Simulation summary

r²SCAN+D4 predicts that K2Li3Br5 in C2/m has a hole effective mass m_h* harmonically averaged over directions of 1.209 m_0.

r2SCAN predicts that Mn2Ga2Ge(10-10) in P-3m1 (3.5 Å film) has a magnetic moment of 1.53 μ_B/atom.

HSE06 predicts that InAu2SbBi2(11-20) in R3m (7.1 Å film) has a work function φ of 4.29 eV.

r2SCAN gives La5YP2As4 in C2/m a density of states within about 0.4 eV of the Fermi energy of 0.086 states/eV per atom and a mixing enthalpy with respect to Immm La3PAs2 and Immm Y3PAs2 of 13.80 meV per atom.

HSE06 predicts that Sn at the As position (Sn_As) in Cs2Al2As2O9 in P-1 (1 in 8) has a calculated largest gap near E_F of 2.878 eV, a calculated E_gap (HOMO-LUMO) of 2.638 eV, a net magnetic moment of the simulation cell (spin only) of 1 μB and a maximum spin magnetic moment on a single atom of 0.862 μB.

r2SCAN gives a (100) thin film of Y2HfGa2 (about 14 Å thick (on the ordered crystal's own axes), with In for the outermost Ga) a work function φ of 3.59 eV.

PBEsol gives Tc2P3 in C2/m an atomic volume of 14.0 A^3/atom.

rev-vdW-DF2 predicts that C49-TiSi2 has a density of states within about 0.4 eV of the Fermi energy of 0.285 states/eV per atom.

In the lab, bulk CdCl2 (R-3m) shows a band gap of 6.4 eV (single crystal, near-normal-incidence reflectance). HSE06@PBE gives a 2D slab of CdCl2 in R-3m (3 layers) a calculated E_g^dir of 5.008 eV.

MACE-MPA-0+D3(BJ) (machine-learned potential) predicts that SrGaTaO5 in C2/c has an atomic volume of 13.9 A^3/atom.

SCAN+rVV10 predicts that the (001) surface of Pb5S4Se in I4/m (11.9 Å film) has an ionization potential of 4.69 eV.

rMS-RPBEl gives a neutral Pt-on-Se antisite (Pt_Se) (site 9 of 9) in VPt4SSe9 in P3m1 (45-atom cell) a density of states within about 0.4 eV of the Fermi energy of 0.239 states/eV per atom, a near-E_F spin polarization of 42.79 %, a net magnetic moment of the simulation cell (spin only) of 3.968 μB and a maximum spin magnetic moment on a single atom of 1.625 μB.

PBEsol predicts that Si2GeSn in Ama2 has an atomic volume of 24.0 A^3/atom.

PBEsol gives a neutral vacancy on the Sn sublattice (V_Sn) in SrNiSnGe2 in I4mm (25-atom cell, from the pure elements) a ΔE_f of 1.36 eV.

r2SCAN gives TaVMo(100) in P4/nmm (4.7 Å film) a work function φ of 3.69 eV.

AM05 predicts that Zn at the Ga position (Zn_Ga) in Cu2InGaSe4 in I-42m (1 in 4) has a substitution energy E_sub of 0.38 eV.

PET-OMat-S (machine-learned potential) gives the (001) surface of Cs2VF4 in I4/mmm (21.9 Å film) (remark: not the ground state) a surface energy per unit area of 0.07 J m-2.

PBEsol gives a neutral vacancy on the S sublattice (V_S) (3-fold site) in Pt4PdS8 in R-3m (26-atom cell, from the pure elements) a ΔE_f of 2.09 eV.

r²SCAN+rVV10 gives Fe at the Co position (Fe_Co) (next to 6 Co) in TiTa3Co7Cu in P3m1 (1 in 21) (remark: doubtful: it includes the strain energy of another functional's geometry) a substitution energy E_sub of 0.22 eV.

r²SCAN+D3(BJ) predicts that a sheet of Mo5Se8Te2 in Cm (2 layers) has an ionization potential of 5.17 eV.

r2SCAN gives MgZn7S5Se3 in Cm a cell length a of 26.42 Å, a lattice constant b of 3.907 Å and a unit cell dimension c of 6.769 Å.

Stillinger-Weber (force field) gives Cd2HgSeTe2 in Cm a Hill-averaged shear modulus G_H of 20.36 GPa, an E_VRH of 53.18 GPa, a Voigt-Reuss-Hill Poisson ratio ν_VRH of 0.306, a polycrystalline longitudinal elastic wave velocity v_l of 3.316 km/s, a transverse sound velocity v_t of the polycrystalline aggregate of 1.753 km/s and a Θ_D (elastic) of 184.3 K.

PBEsol predicts that W2Ru3Pt in P1 has a calculated band gap of 0.00 eV.

r2SCAN gives a Lu substitutional (Lu_Ru) in hexagonal close-packed Ru (1 in 36) a substitution energy E_sub of 0.72 eV.